DFT results

[r²SCAN+rVV10+SOC] Cd₂SeTe in P4̄m2, No. 115: formation energy = -0.60 eV per atom
[HSE06@PBE] GeSi₅C₆ in P3m1, No. 156, under uniaxial strain of +3% in the [112̄0] direction: theoretical smallest direct gap = 4.080 eV
[GGA-PBEsol] HgB₂TiO₆ in R3̄, No. 148, (0001) plane strained biaxially by -0.75%: energy relative to the unstrained cell = 1.136 meV/atom, mean in-plane stress, positive in tension = -2.128 GPa
[PET-OMat-S (machine-learned potential)] Ni₂SbBr in P4̄m2, No. 115: formation energy = 0.07 eV per atom
[GW (G₀W₀@PBEsol)] wurtzite SiGe in P63mc, +1.2% uniaxial strain along [11-20]: theoretical band gap = 0.67 eV [measured: Si0.5Ge0.5 (alloy, amorphous): optical gap = 1.45 eV (film, hydrogenated a-Si,Ge:H, about 50 at.% Ge, glow discharge, Tauc plot)]
[vdW-DF2] Au₅Sb in R32, No. 155: volume = 21.8 Å³ per atom
[GGA-PBEsol] Ca4PSbO in I4mm: lattice constant a = 4.533 Å, lattice constant c = 15.89 Å, density = 3.347 g/cm³, mean distance to the nearest neighbour = 2.569 Å
[MACE-MPA-0 (machine-learned potential)] Zn₄S₃O in P3m1, No. 156, (0001) plane strained biaxially by +2%: volume = 18.7 Å³ per atom
[GGA-PBE] RbNbF₃ in Pm3̄m, No. 221: volume = 16.5 Å³ per atom
[GGA-PBEsol] Li₂BiNbO₆ in P4/m, No. 83, pressure: 8 GPa: volume = 11.4 Å³ per atom
[GGA-PBEsol] SnHfSi2O8 in Imm2, +0.8% biaxial strain in the (001) plane: mean electron effective mass = 0.33 electron masses
[Stillinger-Weber (force field)] CdS (cadmium(II) sulfide) in P6₃mc, No. 186: volume = 24.8 Å³ per atom [measured: CdS (F-43m): volume = 24.81 Å³/atom (diffraction)]
[GGA-PBEsol] SnGe in P6₃mc, No. 186, ε = +2.4% along [0001], all other strain components zero (remark: without LO-TO splitting): highest zone-center phonon frequency = 228 cm⁻¹
[PET-OMat-S (machine-learned potential)] Al2BN3 in P3m1, at 4 GPa: volume = 9.0 Å³ per atom
[HSEsol] La₂MnSiO₆ in P1̄, No. 2 (remark: not the ground state): net magnetic moment = 0.50 μB per atom
[SevenNet-0 (machine-learned potential)] CuAu-I-type PdMn (remark: not the ground state): elastic constant C44 = 70.76 GPa, Poisson's ratio (Hill average) = 0.420, longitudinal speed of sound in a polycrystal = 4.300 km/s, transverse speed of sound in a polycrystal = 1.594 km/s, elastic Debye temperature = 217.0 K